DFT results

Formula  Space group  System  Theory  Result  measured
Ge3Se4Sn  Pm, No. 6  -1.5% equibiaxial strain in (001)  LDA  volume 22.4 Å³/atom  -
Bi2GeSTe3  -  isolated sheet  LDA  calculated band gap 0.30 eV  -
SnGeSi6O16  C2  +1% biaxial strain in the (010) plane  PBE+D3(BJ)  mean electron effective mass 0.79 m_e  -
C4GePb5  R3m, No. 160  -  rVV10  density of states within about 0.2 eV of the Fermi level 0.281 states/eV per atom  -
AsGaInSb  R3m, No. 160  uniaxially strained by +2% along [0001], zero transverse strain  PET-OMat-S (machine-learned potential)  energy relative to the unstrained cell 3.345 meV/atom; uniaxial stress, positive in tension 1.733 GPa  -
HfSSe  -  sheet  PBE  ionization energy 5.82 eV  -
Nb5P6  P6_3/mcm, No. 193  -  PBE  density of states within about 0.4 eV of the Fermi level 0.452 states/eV per atom  -
Mg  R-3m  -  PBE+D3  calculated band gap 0.00 eV  Mg (P63/mmc): band gap 0 eV (a metal, no gap)